Compound	Symmetry	Case	Functional	Compression modulus [GPa]	experiment
YbAgGe	P-62m	-	PBE+D3	77	-
NaCrSi2O6	C2/c	-	revPBE+D3	120	bulk modulus = 134 GPa (with a fitted pressure derivative of 2.0, by high-pressure x-ray diffraction, on a single crystal)
hexagonal GaS	-	-	OFR2	26	bulk modulus = 37 GPa
diamond cubic Si	Fd3̄m	-	RPBE	85	bulk modulus = 99 GPa (experimental reference value)
Bi12GeO20	I23	-	HSE06+D3	69	bulk modulus = 63.3 GPa
ferroselite (FeSe₂)	-	-	PBE+U	55	bulk modulus = 121.6 GPa (marcasite type (ferroselite), single crystal, 298 K, second-order Birch-Murnaghan fit to 46 GPa, X-ray diffraction under pressure)
antifluorite Be₂C	-	-	DFT (LDA)	217	-
HgTe	F-43m	-	rev-vdW-DF2	37	bulk modulus = 42.3 GPa (zincblende)
monoclinic CrGe₂LiO₆	P2₁/c	-	DFT (r2SCAN)	111	-
orthorhombic CaGeO₃ perovskite	-	-	MS2	189	bulk modulus = 198 GPa (perovskite)
perovskite F₃MgNa	Pnma	r²SCAN-relaxed geometry	RPA	78	bulk modulus = 75.7 GPa (orthorhombic perovskite, 298 K, adiabatic, isotropic average)
K2Zn(CN)4	Fd-3m	-	AM05	15	-
rock-salt LaTe	Fm3̄m	-	BLYP	47	bulk modulus = 60.6 GPa
AlB2-type TiB2	P6/mmm	-	DFT-PBEsol	266	bulk modulus = 251 GPa (298 K, adiabatic)
parascandolaite (F₃KMg)	-	-	revPBE	58	bulk modulus = 71.2 GPa (cubic perovskite, high-pressure synchrotron powder x-ray diffraction)
beta-Mo₂N	-	-	PBE0	342	Mo2N (phase not stated): bulk modulus = 301 GPa
gray As	R-3m	-	DFT-PBEsol	57	bulk modulus = 59 GPa
PbFCl-type ClFSr	-	-	MS2	55	bulk modulus = 61 GPa
Be3Al2Si6O18	P6/mcc	-	r2SCAN+D3	188	bulk modulus = 176 GPa (beryl, single crystal, 298 K, adiabatic)
cubic ILi	Fm3̄m	-	r2SCANh	21	bulk modulus = 17.26 GPa (NaCl structure, ultrasonic)
tetragonal BiCuOSe	P4/nmm	-	HSEsol	95	bulk modulus = 83 GPa (powder, synchrotron XRD in diamond anvil cell)